DFT results

Q: What does HSE06 give for MgZn3Te4 (space group I-42m)?
A: The theoretical smallest direct gap is 2.35 eV, the ρ is 5.03 g/cm³ and the energy relative to competing phases is 11 meV per atom.
In experiments on MgZn3Te4 (alloy, F-43m), the band gap is 2.4 eV (UV-vis-NIR transmittance).

Task: estimate the r2SCAN result for Sm2Fe5Co12C (space group C2/m).
Answer: bulk elastic modulus 148 GPa

Q: What does r2SCAN+U with independent particles and r2SCAN+U's gap give for V4Ti2O9 (space group P-3c1, No. 165)?
A: The difference in optical absorption threshold between polarizations is 0.13 eV, the electronic contribution to the relative permittivity at the independent-particle level is 9.67, the α at λ = 589 nm is 35.20 per μm and the theoretical maximum solar cell efficiency for a film 50 nm thick is 23.8 %.

Q: What does derived from displacements and Berry phases for the dielectric response (r2SCAN+U) give for Ga2NiO4 (space group Imma, No. 74)?
A: The lowest polar phonon frequency is 155 cm-1.